| formula | symmetry | system | method | remark | result | expt. |
|---|---|---|---|---|---|---|
| SnFeNa2O4 | Pmn2_1 | - | PBE+U | - | largest spin moment on one atom 3.710 μB | - |
| NiRbF4 | Pmmn | - | PBE+U | - | largest spin moment on one atom 2.300 μB | - |
| V5Fe2Li5O12 | C2 | - | PBE+U | - | largest spin moment on one atom 3.710 μB | - |
| Mn3TaB4O12 | R32 | - | PBE+U | - | largest spin moment on one atom 4.440 μB | - |
| InFeO3 | R32 | +1.5% uniaxial strain along [0001] | GGA-PBE | - | largest spin moment on one atom 3.814 μB; energy relative to the unstrained cell 1.230 meV/atom; uniaxial stress, positive in tension 2.440 GPa | - |
| TiScLa2O6 | P4/mmm | at 4.5 GPa | GGA-PBE | doubtful | largest spin moment on one atom 0.182 μB | - |
| Bi2MnTe4 | R-3m | -4.5% uniaxial strain along [11-20], other dimensions held | DFT-LDA | - | largest spin moment on one atom 4.101 μB; energy relative to the unstrained cell 16.94 meV/atom; uniaxial stress, positive in tension -4.208 GPa | unstrained Bi2MnTe4 (R-3m): ordered moment 4.04 μB (for Mn, 10 K, neutron powder diffraction) |
| CrCuS2 | R3m | - | r2SCAN meta-GGA | - | largest spin moment on one atom 2.826 μB | ordered moment 2.37 μB (for Cr, by neutron diffraction) |